Simulation summary

- chalcopyrite P2SiZn: DFT (r2SCAN) density-of-states mass of the electrons 0.51 mₑ, electron mass in the lightest direction 0.29 mₑ, electron mass in the heaviest direction 0.76 mₑ, electrons' distance to the next band at their edge 0.61 eV, density-of-states mass of the holes 0.52 mₑ, hole mass in the lightest direction 0.42 mₑ; vs measured: electron mass 0.11 m_e, hole mass 0.4 m_e (300 K, Hall effect)
- monoclinic Ba6AuInN2 (barium gold indium nitride) (space group Cm, no. 8), pair: Au In: a learned potential, in random cells that it relaxed and DFT didn't ordering energy by a learned potential, in cells that it relaxed and DFT didn't -2 meV per atom
- trigonal CsNi2CoO6 (cesium nickel cobalt oxide) (space group P-31m, no. 162), temperature: 300: r2SCAN+U lattice thermal conductivity in its best direction at 300 K by the Boltzmann equation in r2SCAN+U 68.22 W/(m K), lattice thermal conductivity in r2SCAN+U at 300 K in the worst direction 1.60 W/(m K), ratio of the lattice thermal conductivity in r2SCAN+U at 300 K in the best direction to that in the worst 42.6, mean lattice thermal conductivity with one isotope of each element at 300 K by the Boltzmann equation in r2SCAN+U 51.53 W/(m K), mean width of the phonons, as a share of their frequency, in r2SCAN+U at 300 K 0.7 %, share of the heat-carrying phonons' scattering that is by four-phonon collisions at 300 K by the Boltzmann equation in r2SCAN+U 7 %
- hexagonal Ba-Rh-Al compound BaRh2Al9 (space group P6/mmm, no. 191): DFT (r2SCAN) phonon-limited resistivity at 300 K 17.1 μΩ cm
- orthorhombic Ti2MoB2 (titanium molybdenum boride) (space group Cmmm, no. 65): PBEsol with the coupling to phonons Sommerfeld coefficient γ 12.02 mJ/(mol K²)
- rhombohedral As2ITe (space group R-3m, no. 166): r2SCAN with spin-orbit coupling inversion energy by r2SCAN (negative if inverted) -0.37 eV
- orthorhombic NaScTi2O6 (sodium scandium titanium oxide) (space group Pmc2_1, no. 26): hybrid DFT (HSE06) calculated least direct gap 4.60 eV, density 4.16 g/cm³
- orthorhombic K2P3 (potassium phosphide) (space group Fmmm, no. 69): GW (G0W0 from r2SCAN) calculated band gap 1.94 eV
- cubic Li-Hg-Bi compound LiHgBi (space group F-43m, no. 216): DFT (r2SCAN) energy above competing phases 13 meV/atom, states at Fermi level 0.12 per eV per atom
- orthorhombic K2Se (potassium selenide) (space group Pnma, no. 62): DFT (r2SCAN) formation energy -1.28 eV/atom; vs measured: K2Se (Fm-3m): formation enthalpy -395 kJ/mol (298 K)
- tetragonal Li-Pd-Cd compound Li4PdCd3 (space group I4/mmm, no. 139): DFT (r2SCAN) formation energy -0.29 eV/atom
- orthorhombic ReCoB (rhenium cobalt boride) (space group Pnma, no. 62): DFT (r2SCAN) net magnetic moment 0.00 μB/atom
- orthorhombic Ti-Mo-Sn compound TiMoSn (space group Cmcm, no. 63), element: Sn: PBEsol, harmonic lowest optical phonon at Γ (negative if imaginary) by PBEsol 110 cm⁻¹, highest phonon at Γ without the LO shift by PBEsol 292 cm⁻¹, lowest phonon among the waves that double the cell (negative if imaginary) by PBEsol 78 cm⁻¹, most imaginary phonon (negative, or 0 if there is none) by PBEsol 0 cm⁻¹, top of the phonon spectrum by PBEsol 292 cm⁻¹, mean phonon frequency by PBEsol 180 cm⁻¹
- chalcopyrite As2BeSn: hybrid DFT (HSE06) calculated least direct gap 1.54 eV
- RbAuI3 (space group C2/m): hybrid DFT (HSE06) calculated band gap 0.87 eV; vs measured: band gap 1.11 eV (distorted double perovskite, monoclinic, powder absorption spectroscopy)
- orthorhombic GePdSe (space group Pca2_1, no. 29): hybrid DFT (HSE06) calculated band gap 0.08 eV
- LaRu2Si2 (space group I4/mmm): phonons alone in r2SCAN, at 300 K mean free path of electrons at 300 K in r2SCAN 10.5 nm
- orthorhombic C2N2Pt (space group Amm2, no. 38): DFT (r2SCAN) formation energy 0.20 eV/atom
- Na2Ti5O11 (space group C2/m): DFT (r2SCAN) net magnetic moment 0.00 μB/atom
- tetragonal Nb5Sb4 (niobium antimonide) (space group I4/m, no. 87): vdW-DF3-opt2 net magnetic moment 0.00 μB/atom
- rhombohedral Ag3ITe (space group R3, no. 146): r2SCAN+rVV10 density 7.32 g/cm³, energy above competing phases 24 meV/atom, cohesive energy 2.82 eV/atom
- trigonal BClHf (space group P-3m1, no. 164): DFT (r2SCAN) net magnetic moment 0.00 μB/atom
- anticotunnite Mg2Si: DFT (r2SCAN) volume 19.6 Å³/atom; vs measured: Mg2Si (Fm-3m): volume 21.22 Å³/atom (diffraction)
- tetragonal CsPb2Nb3O10 (cesium lead niobium oxide) (space group P4/mmm, no. 123): DFT (r2SCAN) (remark: or more) electron mass in the heaviest direction 50 mₑ, hole mass in the heaviest direction 50 mₑ